First-principles data

Calculations on Bi3S4 in R-3m, #166 (+1.6% equibiaxial strain in (0001)) with r²SCAN+D3(BJ) yield a lattice parameter along the a axis of 4.255 Å, a unit-cell edge length c of 35.33 Å, a mass per unit volume of 6.790 g/cm3, a mean NN distance of 2.796 Å, a shortest Bi–X distance (X in the first shell) of 2.740 Å and a maximum distance from Bi to its first-shell neighbors of 2.871 Å.
With hybrid DFT (HSE06), we obtain for Ba3SrTa2O9 in P63/m, #176 (+0.8% equibiaxial strain in (0001)) a lattice parameter along the a axis of 6.124 Å, a unit-cell edge length c of 15.41 Å, a mass per unit volume of 6.671 g/cm3, a mean NN distance of 2.141 Å, a shortest Ta–X distance (X in the first shell) of 1.896 Å and a maximum distance from Ta to its first-shell neighbors of 2.135 Å. Measurements on unstrained Ba3SrTa2O9 (P63/m) find a = 6.078, c = 15.336 Å (diffraction).
With DFT (r2SCAN), we obtain for Ti2Mo2C3 in R-3m, #166 a lattice parameter along the a axis of 3.069 Å, a unit-cell edge length c of 29.52 Å, a mass per unit volume of 6.697 g/cm3 and a mean NN distance of 2.116 Å.
Calculations on MoRuCo in Amm2, #38 (+1% equibiaxial strain in (001)) with DFT (r2SCAN) yield a lattice parameter along the a axis of 4.266 Å, a length of lattice vector b of 2.697 Å, a unit-cell edge length c of 13.76 Å, a mass per unit volume of 10.74 g/cm3, a mean NN distance of 2.563 Å and a shortest Mo–X distance (X in the first shell) of 2.548 Å.
Calculations on kyanite (Al2SiO5) in P-1 with DFT (r2SCAN) yield a lattice parameter along the a axis of 5.568 Å, a length of lattice vector b of 7.123 Å, a unit-cell edge length c of 7.850 Å, a mass per unit volume of 3.671 g/cm3, a mean NN distance of 1.717 Å and a shortest Al–X distance (X in the first shell) of 1.819 Å. In the lab, it shows a = 7.126, b = 7.852, c = 5.572 Å (single crystal, single-crystal X-ray diffraction, on the paper's own axes) and a density of 3.6 g/cm³ (kyanite, from specific gravity).
With DFT (r2SCAN), we obtain for Mo3Co2NiSi3 in P3m1 (-1% uniaxial strain along [1-100]) a lattice parameter along the a axis of 3.773 Å, a unit-cell edge length c of 10.21 Å, a mass per unit volume of 7.178 g/cm3, a mean NN distance of 2.333 Å, a shortest Si–X distance (X in the first shell) of 2.256 Å and a maximum distance from Si to its first-shell neighbors of 2.825 Å.
Calculations on C4H9NO4Se in Pc, #7 (pressure: 4 GPa) with HSE06+D3 yield a lattice parameter along the a axis of 6.448 Å, a length of lattice vector b of 4.665 Å, a unit-cell edge length c of 11.72 Å, a mass per unit volume of 2.239 g/cm3, a mean NN distance of 1.150 Å and a shortest O–X distance (X in the first shell) of 1.037 Å.
With DFT (r2SCAN), we obtain for CaNi2As2 in P4/nmm, #129 a lattice parameter along the a axis of 4.122 Å, a unit-cell edge length c of 9.539 Å, a mass per unit volume of 6.298 g/cm3, a mean NN distance of 2.521 Å, a shortest Ni–X distance (X in the first shell) of 2.353 Å and a maximum distance from Ni to its first-shell neighbors of 2.408 Å.
Calculations on Sn4Ta4TeSe3 in I4mm, #107 with r²SCAN+D3(BJ) yield a lattice parameter along the a axis of 5.346 Å, a unit-cell edge length c of 19.36 Å, a mass per unit volume of 9.383 g/cm3, a mean NN distance of 2.779 Å, a shortest Ta–X distance (X in the first shell) of 2.695 Å and a maximum distance from Ta to its first-shell neighbors of 3.216 Å.
With DFT (r2SCAN), we obtain for V4TiC5 in R-3m (at 1.5 GPa) a lattice parameter along the a axis of 2.950 Å, a unit-cell edge length c of 36.14 Å, a mass per unit volume of 5.700 g/cm3, a mean NN distance of 2.075 Å, a shortest Ti–X distance (X in the first shell) of 2.126 Å and a maximum distance from Ti to its first-shell neighbors of 2.126 Å.
Calculations on Ca3Ag2Sn2As4 in P-3m1 (-0.5% biaxial strain in the (0001) plane) with r²SCAN+rVV10 yield a lattice parameter along the a axis of 4.306 Å, a unit-cell edge length c of 17.17 Å, a mass per unit volume of 5.258 g/cm3, a mean NN distance of 2.782 Å, a shortest Ag–X distance (X in the first shell) of 2.488 Å and a maximum distance from Ag to its first-shell neighbors of 2.488 Å.
With DFT (r2SCAN), we obtain for CaLa2CoBi in Imma, #74 (+0.5% equibiaxial strain in (001)) a lattice parameter along the a axis of 7.567 Å, a length of lattice vector b of 10.31 Å, a unit-cell edge length c of 7.588 Å, a mass per unit volume of 6.575 g/cm3, a mean NN distance of 2.832 Å and a shortest Bi–X distance (X in the first shell) of 3.717 Å.
Calculations on OsSe2Br12 in C2/m with r²SCAN+rVV10 yield a lattice parameter along the a axis of 14.02 Å, a length of lattice vector b of 11.11 Å, a unit-cell edge length c of 6.432 Å, a mass per unit volume of 4.747 g/cm3, a mean NN distance of 2.424 Å and a conventional-cell β of 114.1 °. Experimentally, it has a = 14.046, b = 11.054, c = 6.503 Å (X-ray powder diffraction, on the paper's own axes).
With hybrid DFT (HSE06), we obtain for LaCuO2 in P63/mmc a lattice parameter along the a axis of 3.824 Å, a unit-cell edge length c of 11.39 Å, a mass per unit volume of 5.397 g/cm3 and a mean NN distance of 1.970 Å.
Calculations on RbFeCl3 in Pm-3m, #221 with DFT-PBEsol yield a lattice parameter along the a axis of 4.856 Å, a mass per unit volume of 3.591 g/cm3, a mean NN distance of 2.629 Å, a shortest Rb–X distance (X in the first shell) of 3.434 Å and a maximum distance from Rb to its first-shell neighbors of 3.434 Å.
With r²SCAN+D3(BJ), we obtain for XeF3 in P21/c a lattice parameter along the a axis of 6.409 Å, a length of lattice vector b of 7.328 Å, a unit-cell edge length c of 6.248 Å, a mass per unit volume of 4.267 g/cm3, a mean NN distance of 1.982 Å and a conventional-cell β of 92.81 °.